Calculated properties

1. monoclinic Si6GeSn5 (space group No. 8), +4.5% shear, axes [010] and [001]: LDA (remark: doubtful: the gap is so narrow that the bands may be crossed or inverted) theoretical smallest direct gap 0.218 eV
2. Fe2Co2Ni (space group R3m): PBEsol volume 10.7 Å³ per atom
3. BaMnO3 (space group R3m), +4.5% biaxial strain in the (0001) plane: PBEsol (remark: doubtful) electron effective mass 3.04 electron masses
4. orthorhombic Ga2InPAs2 (space group No. 44): LDA hole mass (harmonic mean over directions) 0.061 m_e
5. RuNi (space group Pm-3m): PET-OMat-S (machine-learned potential) (remark: without LO-TO splitting) highest zone-center phonon 220 cm⁻¹
6. B3P2As (space group Cm): r2SCAN mean distance from the B site to its 4 nearest neighbours 1.999 Å
7. NbSe2, sheet, +2% equibiaxial in-plane strain: GFN1-xTB (tight binding) lowest optical phonon at the zone centre (negative if imaginary) 107.7 cm⁻¹
8. hexagonal Co6ZnP4 (space group No. 187): PBEsol volume 10.9 Å³ per atom
9. Ge3Si3C2 (space group Pmm2), +2.4% biaxial strain in the (001) plane: GFN1-xTB (tight binding) density of states within about 0.4 eV of the Fermi level 0.126 states/eV per atom
10. Ga3Al3P4As2 (space group Pmm2): SevenNet-l3i5 (machine-learned potential) volume 21.7 Å³ per atom
11. Li2CaSiO4 (space group P3121): MACE-MPA-0 (machine-learned potential) (remark: without LO-TO splitting) highest zone-center phonon 943 cm⁻¹
12. PtNi2 (space group Cmcm): r2SCAN (remark: doubtful: it includes the strain energy of another functional's geometry) formation energy -0.08 eV per atom
13. Ru2ZrN3 (space group P-3m1): MACE-MPA-0 (machine-learned potential) (remark: without LO-TO splitting) highest zone-center phonon 417 cm⁻¹
14. tetragonal Ag3Ni3Fe2 (space group No. 99): SevenNet-l3i5 (machine-learned potential) volume 13.9 Å³ per atom
15. cubic ZrSrO3 (space group No. 221): revPBE theoretical smallest direct gap 3.660 eV
16. cubic In2Au (space group No. 225), -0.5% isotropic strain within the (001) plane: MACE-MPA-0 (machine-learned potential) volume 24.9 Å³ per atom; vs experiment: unstrained In2Au (Fm-3m): volume 22.91 Å³/atom (diffraction)
17. monoclinic Sn2W2SSe7 (space group No. 6): PBE+D3(BJ) formation energy -0.35 eV per atom
18. monoclinic Nb3Ta3As2P4 (space group No. 8): PBE density of states within about 0.4 eV of the Fermi level 0.242 states/eV per atom
19. WC-type TaN: PBE (remark: doubtful: it includes the strain energy of another functional's geometry) formation energy -1.15 eV per atom; vs experiment: TaN (phase not stated): formation enthalpy -252.3 kJ/mol (298 K)
20. orthorhombic WTi2Ge6 (space group No. 21): MACE-MPA-0 (machine-learned potential) (remark: without LO-TO splitting) highest zone-center phonon 289 cm⁻¹
21. tetragonal Si2CGe (space group No. 115), (001) plane strained biaxially by +2%, remaining dimensions unchanged: PET-OMAD-S (machine-learned potential) (remark: without LO-TO splitting) highest zone-center phonon 594 cm⁻¹
22. tetragonal NiCuCaP2 (space group No. 119): MACE-MPA-0 (machine-learned potential) formation energy -0.71 eV per atom
23. orthorhombic MoGeSi (space group No. 63): PET-MAD-S 1.6 (machine-learned potential) volume 14.1 Å³ per atom
24. α-MgH2 (space group No. 136): PBE density 1.430 g/cm³, mean distance to the nearest neighbour 1.940 Å, lattice constant a 4.508 Å, lattice constant c 3.008 Å, mean distance from the H site to its 3 nearest neighbours 1.949 Å; vs experiment: density 1.42 g/cm³ (TiO2 type), a = 4.501, c = 3.01 Å (α, rutile)
25. trigonal FeCr5Se3Te3 (space group No. 156), (0001) plane strained biaxially by -1.5%, remaining dimensions unchanged: PBE magnetic moment 1.50 μB per atom
26. trigonal TaZrHfN3 (space group No. 156): LDA formation energy -1.92 eV per atom
27. Rb3TiF7 (space group P4/mbm), +1% biaxial strain in the (001) plane: PBE volume 19.1 Å³ per atom; vs experiment: unstrained Rb3TiF7 (P4/mbm): volume 18.28 Å³/atom (diffraction)
28. trigonal ZnCd3Se2Te2 (space group No. 156), -1.5% [0001] uniaxial strain: PBE (remark: without LO-TO splitting) highest zone-center phonon 207 cm⁻¹
29. tetragonal ordered Cd0.5Zn0.5Te (space group No. 115), +0.8% [001] uniaxial strain: PBEsol+D3(BJ) volume 29.7 Å³ per atom
30. orthorhombic HfWSi2O8 (space group No. 44), -1% isotropic strain within the (001) plane: HSE06@PBE theoretical smallest direct gap 1.663 eV
31. orthorhombic ZrBaSi2 (space group No. 38): PBEsol formation energy -0.42 eV per atom
32. orthorhombic Ru2CTe (space group No. 31), -1.6% isotropic strain within the (001) plane: PET-OMAD-S (machine-learned potential) energy relative to the unstrained cell 4.757 meV/atom, mean in-plane stress, positive in tension -2.814 GPa